DFT results

Crystal  Space group  System  lab value  Theory  Remark  Result
copper  Fm-3m, cubic  (001) facet, 14.3 Å film  Cu (Fm-3m): mean surface energy 1.6 J/m² (just below melting point, approximate)  LDA  doubtful: it includes the strain energy of another functional's geometry  surface formation energy 2.00 J m-2
HfSi3O8  P2/m, monoclinic  N substitutional on O (NO) (site 2 of 4), 6.25% N  -  PBEsol  -  net spin magnetic moment per cell 0.960 Bohr magnetons; largest local magnetic moment (spin contribution) 0.610 Bohr magnetons
stannic pyrophosphate  P-1, triclinic  As substitutional on O (AsO) (site 5 of 7), 1 in 28  -  optB88-vdW  -  net spin magnetic moment per cell 1 Bohr magnetons; largest local magnetic moment (spin contribution) 0.414 Bohr magnetons
otavite (cadmium(II) carbonate)  -  -  volume 11.39 Å³/atom (diffraction)  PET-OMat-S (machine-learned potential)  -  mean atomic volume 12.1 Å3/atom
VWN2  Imm2  Mn substituting for V, 1 in 8  -  r2SCAN  -  average DOS within approximately ±0.4 eV of the Fermi level 0.402 states/eV per atom; near-E_F spin polarization 5.11 %; net spin magnetic moment per cell 4.821 Bohr magnetons; largest local magnetic moment (spin contribution) 3.502 Bohr magnetons
β-germanium(IV) nitride  -  -  -  HSE06@PBE  -  calculated maximum gap around the Fermi energy 3.430 eV; calculated E_LUMO − E_HOMO 3.430 eV
NbMo2CN2  P3m1, trigonal  (11-20) facet, 5.8 Å film  -  PBE  -  average DOS within approximately ±0.2 eV of the Fermi level 0.618 states/eV per atom
η-Hf3N2  -  -  -  r2SCAN  -  average DOS within approximately ±0.2 eV of the Fermi level 0.254 states/eV per atom